Simulation summary

Crystal & Symmetry & System & Theory & Result & observed \\
\hline
WCr₇Ho₈O₃₂ & I222, no. 23 & - & r2SCAN+U & average volume per atom 13.1 Å^3/atom & - \\
δ-titanium nitride & - & no spin & DFT-r2SCAN & average volume per atom 9.5 Å^3/atom & TiN (Fm-3m): volume = 9.49 Å³/atom (diffraction) \\
Cd₃Ag₅ & Cmmm, no. 65 & - & r2SCAN+rVV10 & average volume per atom 18.0 Å^3/atom & - \\
SrCaC₂O₆ & Pmc2₁, no. 26 & - & DFT-r2SCAN & heat of formation -2.45 eV/atom & - \\